{"formula": "B2 Co2 Ta1", "sg": "#139", "case": "-1.5% biaxial strain in the (110) plane", "xc": "GGA-PBEsol", "atomic volume [Å^3/atom]": 9.2}
{"formula": "Rh1 Ta3", "sg": "#223", "xc": "MS2", "atomic volume [Å^3/atom]": 16.7}
{"formula": "B1 Mg2", "sg": "#166", "xc": "r²SCAN", "atomic volume [Å^3/atom]": 15.8}
{"formula": "Si3 Sn2", "sg": "#166", "xc": "GGA-PBEsol", "atomic volume [Å^3/atom]": 25.5}
{"formula": "L12 HfPt3", "sg": "#221", "xc": "DFT-LDA", "atomic volume [Å^3/atom]": 15.5, "experiment": "HfPt3 (P63/mmc): volume = 15.83 Å³/atom (diffraction)"}
{"formula": "Sn4Ge7Si", "sg": "P3m1", "case": "-3% biaxial strain in the (0001) plane", "xc": "r²SCAN", "atomic volume [Å^3/atom]": 25.2}
{"formula": "Al3 In1 Sb4", "sg": "#8", "xc": "PET-OMat-S (machine-learned potential)", "atomic volume [Å^3/atom]": 31.7}
{"formula": "K1 Mn1 Se2", "sg": "#119", "xc": "GGA-PBEsol", "atomic volume [Å^3/atom]": 25.3}
{"formula": "beta-HgS", "sg": "#216", "case": "+0.5% uniaxial strain along [001]", "xc": "GGA-PBEsol", "atomic volume [Å^3/atom]": 25.6, "experiment": "unstrained HgS (F-43m): volume = 25.05 Å³/atom (diffraction)"}
{"formula": "Cd1 Cu2 S2 Sn1 Te2", "sg": "#42", "case": "at 0.5 GPa", "xc": "r2SCAN+SOC", "atomic volume [Å^3/atom]": 25.3}
{"formula": "Co1 Sc4", "sg": "#2", "xc": "r²SCAN", "atomic volume [Å^3/atom]": 20.9}
{"formula": "Fe3 Hf1 Ru3 Si3 Zr2", "sg": "#44", "xc": "MACE-MPA-0 (machine-learned potential)", "atomic volume [Å^3/atom]": 14.1}
{"formula": "Al1 As2 Ga1", "sg": "#156", "case": "+1% biaxial strain in the (0001) plane", "xc": "CHGNet 0.3.0 (machine-learned potential)", "atomic volume [Å^3/atom]": 23.9}
{"formula": "Pd4 S1", "sg": "#114", "xc": "PET-MAD-S 1.6 (machine-learned potential)", "atomic volume [Å^3/atom]": 15.0}
{"formula": "Ga3 Hf2 Zr1", "sg": "#65", "xc": "WC", "atomic volume [Å^3/atom]": 18.0}
{"formula": "Au1 Pd2 Zn3", "sg": "#123", "xc": "HSE", "atomic volume [Å^3/atom]": 14.8}
{"formula": "Mo1 Si1 Ta1", "sg": "#63", "xc": "r²SCAN", "atomic volume [Å^3/atom]": 15.6}
{"formula": "Se2 Sn1 Te2 Zn2", "sg": "#3", "xc": "HSE", "atomic volume [Å^3/atom]": 29.2}
{"formula": "C4 Hf1 Mo2 V1", "sg": "#139", "xc": "PET-MAD-S 1.6 (machine-learned potential)", "atomic volume [Å^3/atom]": 10.4}
{"formula": "Ge2 Ni1", "sg": "#58", "xc": "r²SCAN", "atomic volume [Å^3/atom]": 15.3}
{"formula": "Cu2 Mg1 Pb1 Te4", "sg": "#121", "xc": "DFT-LDA", "atomic volume [Å^3/atom]": 30.0}
{"formula": "chalcopyrite InGaAs2", "xc": "r²SCAN", "atomic volume [Å^3/atom]": 25.5}
{"formula": "Bi2 O7 Sr2", "sg": "#74", "case": "-2.4% uniaxial strain along [001]", "xc": "GGA-PBEsol", "atomic volume [Å^3/atom]": 14.9}
{"formula": "Au2 Cu1 Ga3 Sn3 Zr3", "sg": "#2", "case": "-3% biaxial strain in the (010) plane", "xc": "r²SCAN", "atomic volume [Å^3/atom]": 18.4}